Calculated properties

* Mg<sub>2</sub>Ge<sub>2</sub>P<sub>3</sub>As (C2): PET-MAD-S 1.6 (machine-learned potential) mean atomic volume 22.8 Å^3/atom
* Hf<sub>2</sub>ZrTiO<sub>8</sub> (C2/m), under biaxial strain of +1% in the (001) plane: MACE-MPA-0 (machine-learned potential) mean atomic volume 12.4 Å^3/atom
* Zr<sub>2</sub>CuAs<sub>2</sub> (P6<sub>3</sub>/mmc): PBEsol mean atomic volume 17.5 Å^3/atom
* Rb<sub>2</sub>SnPbAsBi (P3m1), P3m1-ordered, unlike-pair fraction 50%: PET-OMat-S (machine-learned potential) mean atomic volume 39.6 Å^3/atom
* HfZrCr<sub>4</sub> (P-3m1): HSE06 mean atomic volume 14.6 Å^3/atom
* C<sub>24</sub>H<sub>12</sub>B<sub>2</sub>N<sub>4</sub>S<sub>4</sub> (P-1), 2 GPa: r²SCAN+D3(BJ) mean atomic volume 10.8 Å^3/atom [experimental value: C24H12B2N4S4 (P-1) at ambient pressure: volume = 12.65 Å³/atom (173 K, diffraction)]
* Ta<sub>3</sub>NbO<sub>6</sub> (P-1), +1.2% strain applied along the [100] axis: r2SCAN mean atomic volume 13.8 Å^3/atom
* Y<sub>2</sub>Mn<sub>3</sub>OsSi<sub>4</sub> (P-4m2): PET-OMat-S (machine-learned potential) mean atomic volume 16.0 Å^3/atom
* K<sub>2</sub>OsO<sub>2</sub>F<sub>4</sub> (C2/m): PBEsol (remark: doubtful: two programs disagree under PBEsol) mean atomic volume 14.4 Å^3/atom
* Ba<sub>3</sub>HfTi<sub>2</sub>O<sub>9</sub> (Amm2), under biaxial strain of -1.5% in the (010) plane: r2SCAN mean atomic volume 13.3 Å^3/atom
* Mo2RhPt (Cmmm): TM mean atomic volume 14.8 Å^3/atom
* NbSi<sub>3</sub>C<sub>4</sub> (Amm2), 6 GPa: r2SCAN mean atomic volume 11.1 Å^3/atom